Simulation summary

Q: What does r2SCAN+rVV10 give for CsBaBi (P4/nmm, tetragonal)?
A: The net magnetic moment μ is 0.00 μB/atom.

Task: estimate the r²SCAN result for Co5NiGe3 (Pnma) (remark: the magnetic order is undecided).
Answer: net magnetic moment μ 0.52 μB/atom

Task: estimate the r2SCAN+rVV10 result for Mo3As5 (P-6m2, hexagonal).
Answer: net magnetic moment μ 0.00 μB/atom

Q: What does r2SCAN+U give for CaFeO2 (C2/m, monoclinic)?
A: The net magnetic moment μ is 0.00 μB/atom.

Task: estimate the r2SCAN+U+rVV10 result for Ni3Ti5Cl24 (P-31m, trigonal) (remark: the magnetic order is undecided).
Answer: net magnetic moment μ 0.06 μB/atom

Task: estimate the r2SCAN+rVV10 result for GeTaS4 (Amm2, orthorhombic).
Answer: net magnetic moment μ 0.00 μB/atom

Task: estimate the r²SCAN result for MgGa2C2 (P3).
Answer: net magnetic moment μ 0.00 μB/atom

Task: estimate the r²SCAN result for LiY2CoC2 (P42/mnm, tetragonal).
Answer: net magnetic moment μ 0.32 μB/atom

Q: What does r²SCAN give for ZrMnAu2 (C2/m, monoclinic)?
A: The net magnetic moment μ is 0.00 μB/atom.

Q: What does r²SCAN give for LuMnSi (Pnma, orthorhombic)?
A: The net magnetic moment μ is 0.00 μB/atom.

Q: What does r²SCAN give for Zn2TiWN4 (P63/mmc, hexagonal)?
A: The net magnetic moment μ is 0.00 μB/atom.

Task: estimate the r2SCAN+rVV10 result for Cu3GaO6 (C2/m, monoclinic).
Answer: net magnetic moment μ 0.00 μB/atom

Task: estimate the r2SCAN+rVV10 result for Sn2RuSe6 (I4/mmm).
Answer: net magnetic moment μ 0.00 μB/atom

Q: What does r²SCAN give for TlOsO3 (R-3, rhombohedral)?
A: The net magnetic moment μ is 0.60 μB/atom.

Task: estimate the r²SCAN result for SrZrNSF (P4/nmm).
Answer: net magnetic moment μ 0.00 μB/atom

Q: What does r2SCAN+U give for Cu6FeAlRh6O15 (P3m1, trigonal) (remark: the magnetic order is undecided)?
A: The net magnetic moment μ is 0.00 μB/atom.

Q: What does r²SCAN give for Nb4VTe4 (Cm, monoclinic)?
A: The net magnetic moment μ is 0.00 μB/atom.

Q: What does PBEsol give for Ta38Os14C33 (P-3)?
A: The net magnetic moment μ is 0.00 μB/atom.

When FeGaO3 (orthorhombic Pc2_1n, Pna21) is measured, the saturation moment per atom is 0.09 μB (ceramic, 5 K, vibrating sample magnetometry).
Q: What does r2SCAN+U give for gallium ferrite (FeGaO3) (Cm, monoclinic)?
A: The net magnetic moment μ is 0.00 μB/atom.

Task: estimate the r²SCAN result for TaMo2C2 (Cmc21, orthorhombic).
Answer: net magnetic moment μ 0.00 μB/atom

Q: What does r2SCAN+rVV10 give for NiBTe3 (C2/m, monoclinic)?
A: The net magnetic moment μ is 0.00 μB/atom.

Q: What does r2SCAN+rVV10 give for RuBi2 (Pnnm, orthorhombic)?
A: The net magnetic moment μ is 0.00 μB/atom.

Q: What does r²SCAN give for BaMnSc2S5 (Pnma, orthorhombic)?
A: The net magnetic moment μ is 0.00 μB/atom.

Task: estimate the r²SCAN result for Y2AgIn2 (P21/m, monoclinic) (remark: the magnetic order is undecided).
Answer: net magnetic moment μ 0.03 μB/atom